Calculations on Ca2IrNi3P4 (space group #115) with PET-OMat-S (machine-learned potential) yield a volume of 14.9 Å³ per atom.

Calculations on La3B2C2N2 (space group #12) (-1% biaxial strain in the (100) plane) with CHGNet 0.3.0 (machine-learned potential) yield a volume of 15.9 Å³ per atom.

With r2SCAN+D3(BJ), we obtain for C20H14N2S6 (space group #14) (at 3 GPa) a volume of 10.1 Å³ per atom. Measurements on C20H14N2S6 (P21/c) at ambient pressure find a volume of 12.11 Å³/atom (271 K, diffraction).

Calculations on Mg2Hg3Zn2Te7 (space group #160) (-1.5% biaxial strain in the (10-10) plane) with PBEsol yield a volume of 31.8 Å³ per atom.